r2SCAN predicts that Sc₃RuIr₂Al₃ (P-62m) ([0001] axis strained uniaxially by -2.4%) has a V/N of 16.5 A^3/atom.

HSE06@PBE predicts that SnSiGeO₆ (P1) ((010) plane strained biaxially by +2.4%) has a calculated Eg^dir of 4.963 eV.

r2SCAN predicts that Be₂CdTe₃ (I4/mmm) has a crystal density of 6.165 g/cm3, an average nearest-neighbor distance of 2.615 angstrom, a lattice parameter along the a axis of 4.030 angstrom, a lattice parameter c of 17.02 angstrom and an average Be-site bond length (6 nearest neighbors) of 2.814 angstrom.

rVV10 predicts that C₁₇H₁₀N₅O₈S₄ (P-1) has a lattice parameter along the a axis of 9.313 angstrom, a lattice parameter b of 10.95 angstrom, a lattice parameter c of 11.77 angstrom, a crystal density of 1.764 g/cm3 and an average nearest-neighbor distance of 1.240 angstrom. Measurements on it find a = 9.543, b = 11.055, c = 11.867 Å (200.2 K, X-ray diffraction, on the paper's own axes).

HSE06+D3 predicts that Sb₂STe₂ (P2/m) ([010] axis strained uniaxially by +2%) has a calculated bandgap energy of 0.40 eV.

PET-OMat-S (machine-learned potential) gives HfIr₆Ge₆ (P6/mmm) (remark: without LO-TO splitting) a top zone-centre optical mode of 285 cm⁻¹.

PBEsol gives Ti₃Mo₅ (P4/mmm) ((110) plane strained biaxially by +2.4%) a N(E) within ~0.2 eV of EF of 1.043 states/eV per atom and an average of the two in-plane principal stresses (tension taken as positive) of 5.584 GPa.

PBEsol predicts that MgHfN2 (I41/amd) has a V/N of 11.1 A^3/atom.

r2SCAN gives Ti₂ZrRuN₄ (P-6m2) a lattice parameter along the a axis of 2.984 angstrom, a lattice parameter c of 10.89 angstrom, a crystal density of 6.806 g/cm3 and an average nearest-neighbor distance of 2.143 angstrom.

PBEsol predicts that CsSbN₂ (Fd-3m) (at p = 4 GPa) has a V/N of 21.1 A^3/atom.

r2SCAN gives Ba2CuAsBi (Cmc21) a heat of formation of -0.90 eV atom⁻¹.

LDA gives SnSi5 (P-3m1) a calculated bandgap energy of 0.00 eV.

PBEsol gives Pd₄CoNi₄ (I4/mmm) a V/N of 12.4 A^3/atom.

MS2 predicts that Ta₂Si₃C₂Ge₃ (R3m) (remark: doubtful: it includes the strain energy of another functional's geometry) has a heat of formation of 0.47 eV atom⁻¹.

PBEsol gives InGaP₂ (P3m1) ((0001) plane strained biaxially by +3%) a calculated bandgap energy of 0.17 eV. In experiments on unstrained InGaP2 (phase not stated), the band gap is 1.8 eV.

r2SCAN predicts that B1 SrO has a V/N of 17.3 A^3/atom. As measured, it has a volume of 17.18 Å³/atom (diffraction).

PET-MAD-S 1.6+D3(BJ) (machine-learned potential) predicts that C₆H₈B₂O₄ (P-1) has a V/N of 8.8 A^3/atom. As measured, it has a volume of 9.30 Å³/atom (293 K, diffraction).

rVV10 predicts that C₄H₈N₁₀O₈ (P-1) (at p = 1 GPa) has a lowest zone-centre optic mode frequency (negative when imaginary) of 52.84 cm⁻¹.

PET-OMat-S (machine-learned potential) gives FeB₂ (P6/mmm) a V/N of 7.3 A^3/atom. Experiment gives FeB2 (P6/mmm) a volume of 8.12 Å³/atom (diffraction).

PET-OMat-S (machine-learned potential) predicts that TiNb₃Co₇Ag (R3m) has a G_VRH of 94.48 GPa, a Young's modulus (Voigt–Reuss–Hill average) of 240.9 GPa, a C11 of 327.4 GPa, a C12 of 125.0 GPa, a C13 of 107.6 GPa and a C33 of 276.7 GPa.

PBEsol0 gives Bi₃PTe₆ (R3m) a calculated bandgap energy of 0.91 eV.

r2SCAN+rVV10 gives V₂Sn₂S₇Se (P3m1) (at p = 1 GPa) a total magnetic moment per atom of 0.17 μB per atom.

HSE06 gives Pb₄Mg₂Se₅Te (P-3m1) (at the lattice parameters of Pb₄Cd₂Se₅Te) a calculated Eg^dir of 0.920 eV, a G_VRH of 26.70 GPa, a Young's modulus (Voigt–Reuss–Hill average) of 67.48 GPa, a C11 of 77.27 GPa, a C12 of 30.77 GPa and a C13 of 33.22 GPa.

r2SCAN predicts that Li2HgSnS2Te2 (Fmm2) has a heat of formation of -0.70 eV atom⁻¹.

PBEsol predicts that TiMnIrRu (P4₂/mmc) has a V/N of 13.7 A^3/atom.

PBEsol gives CuCdGe₂As₄ (I-4) ((001) plane strained biaxially by +2.4%) (remark: doubtful: the average over energy may be far from the value at the Fermi level itself, and can even change the other way) a N(E) within ~0.2 eV of EF of 0.464 states/eV per atom.

HSE06 predicts that Sr₃Mg₂P₄ (C2/m) (at the lattice parameters of Sr₃Mg₂As₄) has a calculated bandgap energy of 0.52 eV.

GW (G0W0@HSE06) predicts that B-Ta₂O₅ ((100) plane strained biaxially by +1%) has a calculated Eg^dir of 5.233 eV. As measured, unstrained Ta2O5 (Amm2) has a band gap of 4.0 eV (powder, diffuse reflectance).

LDA gives Ta₃O₈ (Pmma) (uniaxial [010] strain of +1.5%, laterally clamped) a calculated bandgap energy of 0.00 eV.

PBEsol gives Hf₃ScGe₄Sb₄ (Fmm2) a N(E) within ~0.4 eV of EF of 0.401 states/eV per atom.

PBEsol gives Mn₂CuGe (P4/mmm) (parallel spin configuration) a total magnetic moment per atom of 1.25 μB per atom.

PET-OMAD-S (machine-learned potential) gives Ag₂ZnGeS₄ (I-42m) a V/N of 20.9 A^3/atom.